First-principles data

When antiperovskite Ca3SnO (space group Pm-3m) (at 1 GPa) is calculated with HSE06, the volume per atom is 22 Å³ per atom. Experiment gives Ca3SnO (Pm-3m) at ambient pressure a volume of 22.59 Å³/atom (diffraction).
When PuSi₂ (plutonium disilicide) (space group P6/mmm) is calculated with MACE-MPA-0 (machine-learned potential) (remark: not the ground state), the volume per atom is 19 Å³ per atom. In the lab, PuSi2 (I41/amd) shows a volume of 17.99 Å³/atom (diffraction).
We ran PBEsol on ordered Cs₀.₇₅Rb₀.₂₅O₂ (space group C2) and found that its volume per atom is 21 Å³ per atom.
We ran WC on ecandrewsite (zinc metatitanate) and found that its volume per atom is 10 Å³ per atom.
We ran EAM (force field) on Co2PtNi (space group P4/mmm) and found that its volume per atom is 12 Å³ per atom.
When C₂H₈N₄O₃ (space group P2₁/c) (1 GPa) is calculated with r²SCAN+D4, the volume per atom is 8 Å³ per atom. As measured, C2H8N4O3 (P21/c) at ambient pressure has a volume of 8.65 Å³/atom (293 K, diffraction).
When Ni₆FeMn (space group P4/mmm) (8 GPa) is calculated with MEAM (force field), the volume per atom is 11 Å³ per atom.
When C₄H₈N₃O₄P (space group P1) (3 GPa) is calculated with SevenNet-0+D3(BJ) (machine-learned potential), the volume per atom is 8 Å³ per atom. In experiments on C4H8N3O4P (P1) at ambient pressure, the volume is 9.61 Å³/atom (293 K, diffraction).